Calculated properties

With DFT (r2SCAN), we obtain for IrSn4 (space group P3121) an elastic constant C33 of 174.9 GPa, an elastic constant C44 of 54.40 GPa, a Poisson's ratio (Hill average) of 0.273, a longitudinal speed of sound in a polycrystal of 4.033 km/s, a transverse speed of sound in a polycrystal of 2.255 km/s and an elastic Debye temperature of 261.5 K. Experimentally, IrSn4 (P3121) has a Debye temperature of 255 K (single crystal, calorimetric, low-temperature specific heat).
Calculations on ordered RhIn0.2Al0.8 (space group P4/mmm, tetragonal) with DFT (r2SCAN) yield an elastic constant C33 of 292.4 GPa, an elastic constant C44 of 104.5 GPa, a Poisson's ratio (Hill average) of 0.284, a longitudinal speed of sound in a polycrystal of 6.163 km/s, a transverse speed of sound in a polycrystal of 3.382 km/s and an elastic Debye temperature of 467.2 K.
With rev-vdW-DF2, we obtain for Br6Na2Pd (space group R-3, rhombohedral) an elastic constant C33 of 20.04 GPa, an elastic constant C44 of 9.02 GPa, a Poisson's ratio (Hill average) of 0.292 and a hole mass (harmonic mean over directions) of 0.815 m_e.
With DFT (r2SCAN), we obtain for V3Ta2Al (space group P4/mmm) (on the lattice of V3W2Al) an elastic constant C33 of 327.2 GPa, an elastic constant C44 of 58.99 GPa, a Poisson's ratio (Hill average) of 0.362, a longitudinal speed of sound in a polycrystal of 5.433 km/s, a transverse speed of sound in a polycrystal of 2.527 km/s and an elastic Debye temperature of 348.1 K.
With HISS, we obtain for C2CaCoNi (space group I-4m2, tetragonal) an elastic constant C33 of 247.4 GPa, an elastic constant C44 of 20.03 GPa, a Poisson's ratio (Hill average) of 0.306, a longitudinal speed of sound in a polycrystal of 6.725 km/s, a transverse speed of sound in a polycrystal of 3.553 km/s and an elastic Debye temperature of 528.4 K.
Calculations on ordered Mg0.4Cd0.6S (space group I-4m2, tetragonal) with hybrid DFT (HSE06) yield an elastic constant C33 of 71.92 GPa, an elastic constant C44 of 28.89 GPa, a Poisson's ratio (Hill average) of 0.351, a longitudinal speed of sound in a polycrystal of 4.785 km/s, a transverse speed of sound in a polycrystal of 2.292 km/s and an elastic Debye temperature of 264.8 K.
Calculations on MgPd2SrZn (space group I-4m2, tetragonal) with DFT-PBEsol yield an elastic constant C33 of 114.3 GPa, an elastic constant C44 of 32.10 GPa, a Poisson's ratio (Hill average) of 0.341, a longitudinal speed of sound in a polycrystal of 4.160 km/s, a transverse speed of sound in a polycrystal of 2.044 km/s and an elastic Debye temperature of 250.6 K.
With DFT-PBEsol, we obtain for Hg2Se7Zn5 (space group I-4m2, tetragonal) an elastic constant C33 of 82.09 GPa, an elastic constant C44 of 31.40 GPa, a Poisson's ratio (Hill average) of 0.331, a longitudinal speed of sound in a polycrystal of 3.811 km/s, a transverse speed of sound in a polycrystal of 1.916 km/s and an elastic Debye temperature of 221.5 K.
With DFT (r2SCAN), we obtain for Pt3RuSi4Sr2 (space group P-4m2, tetragonal) an elastic constant C33 of 167.1 GPa, an elastic constant C44 of 70.80 GPa, a Poisson's ratio (Hill average) of 0.287, a longitudinal speed of sound in a polycrystal of 4.838 km/s, a transverse speed of sound in a polycrystal of 2.647 km/s and an elastic Debye temperature of 334.9 K.
Calculations on Al2Cu3Nb (space group P6_3/mmc, hexagonal) with DFT-PBEsol yield an elastic constant C33 of 274.2 GPa, an elastic constant C44 of 47.02 GPa, a Poisson's ratio (Hill average) of 0.315, a longitudinal speed of sound in a polycrystal of 5.883 km/s, a transverse speed of sound in a polycrystal of 3.055 km/s and an elastic Debye temperature of 427.0 K.
With hybrid DFT (HSE06), we obtain for RbBeSb (space group P63/mmc) an elastic constant C33 of 50.95 GPa, an elastic constant C44 of 14.16 GPa, a Poisson's ratio (Hill average) of 0.205, a longitudinal speed of sound in a polycrystal of 3.981 km/s, a transverse speed of sound in a polycrystal of 2.425 km/s and an elastic Debye temperature of 257.3 K.
With DFT (r2SCAN), we obtain for CuPt5Si (space group P4/mmm, tetragonal) an elastic constant C33 of 298.6 GPa, an elastic constant C44 of 79.32 GPa, a Poisson's ratio (Hill average) of 0.351, a longitudinal speed of sound in a polycrystal of 4.438 km/s, a transverse speed of sound in a polycrystal of 2.128 km/s and an elastic Debye temperature of 289.1 K.
Calculations on Al4CoNiW2 (space group P4mm, tetragonal) with DFT-PBEsol yield an elastic constant C33 of 250.7 GPa, an elastic constant C44 of 109.7 GPa, a Poisson's ratio (Hill average) of 0.310, a longitudinal speed of sound in a polycrystal of 5.770 km/s, a transverse speed of sound in a polycrystal of 3.025 km/s and an elastic Debye temperature of 424.9 K.
With DFT-PBEsol, we obtain for Cu3NbV2 (space group P4/mmm, tetragonal) an elastic constant C33 of 252.2 GPa, an elastic constant C44 of 124.6 GPa, a Poisson's ratio (Hill average) of 0.342, a longitudinal speed of sound in a polycrystal of 5.742 km/s, a transverse speed of sound in a polycrystal of 2.812 km/s and an elastic Debye temperature of 400.6 K.
Calculations on Hf2Se (dihafnium selenide) (space group P6_3/mmc, hexagonal) with hybrid DFT (HSE06) yield an elastic constant C33 of 272.6 GPa, an elastic constant C44 of 103.4 GPa, a Poisson's ratio (Hill average) of 0.251, a longitudinal speed of sound in a polycrystal of 4.425 km/s, a transverse speed of sound in a polycrystal of 2.553 km/s and an elastic Debye temperature of 306.5 K.
With DFT-PBEsol, we obtain for Ba5In (space group P4/mmm, tetragonal) an elastic constant C33 of 11.66 GPa, an elastic constant C44 of 9.32 GPa, a Poisson's ratio (Hill average) of 0.228, a longitudinal speed of sound in a polycrystal of 2.119 km/s, a transverse speed of sound in a polycrystal of 1.258 km/s and an elastic Debye temperature of 111.9 K.
With DFT-PBEsol, we obtain for CaPt3Si2 (space group P6/mmm, hexagonal) (keeping the CaNi3Si2 lattice) an elastic constant C33 of 748.0 GPa, an elastic constant C44 of 152.2 GPa, a Poisson's ratio (Hill average) of 0.334, a longitudinal speed of sound in a polycrystal of 6.693 km/s, a transverse speed of sound in a polycrystal of 3.341 km/s and an elastic Debye temperature of 466.8 K.
With hybrid DFT (HSE06), we obtain for YCuSi (space group P63/mmc) an elastic constant C33 of 125.4 GPa, an elastic constant C44 of 69.26 GPa, a Poisson's ratio (Hill average) of 0.216, a longitudinal speed of sound in a polycrystal of 5.923 km/s, a transverse speed of sound in a polycrystal of 3.565 km/s and an elastic Debye temperature of 442.6 K.
With DFT (r2SCAN), we obtain for Ce2FeNiN (space group P4/mmm) an elastic constant C33 of 338.2 GPa, an elastic constant C44 of 10.17 GPa and a Poisson's ratio (Hill average) of 0.386.
With hybrid DFT (HSE06), we obtain for Ir3Zn4 (space group R-3m, rhombohedral) an elastic constant C33 of 254.3 GPa, an elastic constant C44 of 35.24 GPa, a Poisson's ratio (Hill average) of 0.368, a longitudinal speed of sound in a polycrystal of 4.219 km/s, a transverse speed of sound in a polycrystal of 1.930 km/s and an elastic Debye temperature of 262.8 K.
Calculations on Al6CoLa (space group P4/mmm, tetragonal) with DFT-PBEsol yield an elastic constant C33 of 162.4 GPa, an elastic constant C44 of 55.77 GPa, a Poisson's ratio (Hill average) of 0.250, a longitudinal speed of sound in a polycrystal of 6.345 km/s, a transverse speed of sound in a polycrystal of 3.665 km/s and an elastic Debye temperature of 460.2 K.
Calculations on Ti2Se (space group P63/mmc) with DFT-PBEsol yield an elastic constant C33 of 265.2 GPa, an elastic constant C44 of 93.69 GPa, a Poisson's ratio (Hill average) of 0.255, a longitudinal speed of sound in a polycrystal of 6.184 km/s, a transverse speed of sound in a polycrystal of 3.549 km/s and an elastic Debye temperature of 456.9 K.
Calculations on Cl6HgRbTl (space group P312, trigonal) (keeping the CsHgTlCl6 lattice) with DFT-PBEsol yield an elastic constant C33 of 10.87 GPa, an elastic constant C44 of 3.26 GPa, a Poisson's ratio (Hill average) of 0.352, a longitudinal speed of sound in a polycrystal of 2.001 km/s, a transverse speed of sound in a polycrystal of 0.956 km/s and an elastic Debye temperature of 98.49 K.
With DFT (r2SCAN), we obtain for FeRu5Si4 (space group P4/mmm, tetragonal) (remark: not the ground state) an elastic constant C33 of 463.9 GPa, an elastic constant C44 of 73.56 GPa, a largest spin moment on one atom of 3.372 μB, a Poisson's ratio (Hill average) of 0.326, a longitudinal speed of sound in a polycrystal of 6.765 km/s and a transverse speed of sound in a polycrystal of 3.436 km/s.
Calculations on MoNi8V (space group P4/m, tetragonal) with hybrid DFT (HSE06) yield an elastic constant C33 of 309.5 GPa, an elastic constant C44 of 128.1 GPa, a Poisson's ratio (Hill average) of 0.334, a longitudinal speed of sound in a polycrystal of 6.178 km/s, a transverse speed of sound in a polycrystal of 3.087 km/s and an elastic Debye temperature of 463.7 K.
With DFT (r2SCAN), we obtain for CMgNi2Ru (space group P4/mmm, tetragonal) an elastic constant C33 of 495.7 GPa, an elastic constant C44 of 94.69 GPa, a Poisson's ratio (Hill average) of 0.285, a longitudinal speed of sound in a polycrystal of 6.844 km/s, a transverse speed of sound in a polycrystal of 3.751 km/s and an elastic Debye temperature of 551.1 K.
With DFT (r2SCAN), we obtain for Zr2PtNi3Si4 (space group P-4m2) an elastic constant C33 of 284.9 GPa, an elastic constant C44 of 93.00 GPa, a Poisson's ratio (Hill average) of 0.321, a longitudinal speed of sound in a polycrystal of 6.113 km/s, a transverse speed of sound in a polycrystal of 3.137 km/s and an elastic Debye temperature of 432.9 K.
Calculations on AlHf2O6Rb (space group P4/mmm, tetragonal) with DFT-PBEsol yield an elastic constant C33 of 392.2 GPa, an elastic constant C44 of 49.81 GPa, a Poisson's ratio (Hill average) of 0.270, a longitudinal speed of sound in a polycrystal of 6.424 km/s, a transverse speed of sound in a polycrystal of 3.604 km/s and an elastic Debye temperature of 493.7 K.
With GFN1-xTB (tight binding), we obtain for W5Se2 (space group I4/mmm) (remark: doubtful: it relaxed to a cell whose proportions differ from the given one's by over 8%) an elastic constant C33 of 96.41 GPa, an elastic constant C44 of 4.81 GPa and a Poisson's ratio (Hill average) of 0.345.
Calculations on PbTe (lead telluride) (space group P6_3/mmc, hexagonal) with DFT (r2SCAN) yield an elastic constant C33 of 76.07 GPa, an elastic constant C44 of 35.58 GPa, a Poisson's ratio (Hill average) of 0.278, a longitudinal speed of sound in a polycrystal of 2.996 km/s, a transverse speed of sound in a polycrystal of 1.662 km/s and an elastic Debye temperature of 167.8 K. In experiments on PbTe (Fm-3m), the Poisson's ratio is 0.26 and the longitudinal speed of sound is 2910 m/s (300 K, ultrasonic pulse-echo). In experiments on PbTe (NaCl type, Fm-3m), the transverse speed of sound is 1600 m/s and the Debye temperature is 127 K (298 K, diffraction, X-ray Debye-Waller factors).
With hybrid DFT (HSE06), we obtain for Zr2AlO (space group P63/mmc) an elastic constant C33 of 244.1 GPa, an elastic constant C44 of 109.4 GPa, a Poisson's ratio (Hill average) of 0.246, a longitudinal speed of sound in a polycrystal of 6.853 km/s, a transverse speed of sound in a polycrystal of 3.975 km/s and an elastic Debye temperature of 523.0 K.
Calculations on CdNRhSr2 (space group P4/mmm, tetragonal) with DFT (r2SCAN) yield an elastic constant C33 of 260.1 GPa, an elastic constant C44 of 31.81 GPa, a Poisson's ratio (Hill average) of 0.274, a longitudinal speed of sound in a polycrystal of 4.388 km/s, a transverse speed of sound in a polycrystal of 2.447 km/s and an elastic Debye temperature of 285.8 K.